Calculated properties

According to G0W0@HSE06, with spin-orbit coupling where it matters, at 300 K, BiRhTe [P2_13] (start: HSE06, carriers: holes) has a DOS mass of holes mdh from G0W0 quasiparticle bands of 1.22 mₑ.
According to r2SCAN+rVV10, orpiment (As2S3) [P2_1/c] has a bulk modulus K of 21 GPa. Experimentally, it has a bulk modulus of 13.3 GPa (monoclinic alpha (orpiment), 300 K, high-pressure powder XRD).
At the r²SCAN level, a (001)-oriented surface of Sc2Ti3Ge4 [P2_1/c] shows a surface energy of 1.67 J/m2.
According to r2SCAN+rVV10, a (201)-oriented surface of Zr2Nb2C3 [C2/m] has a surface energy of 2.63 J/m2.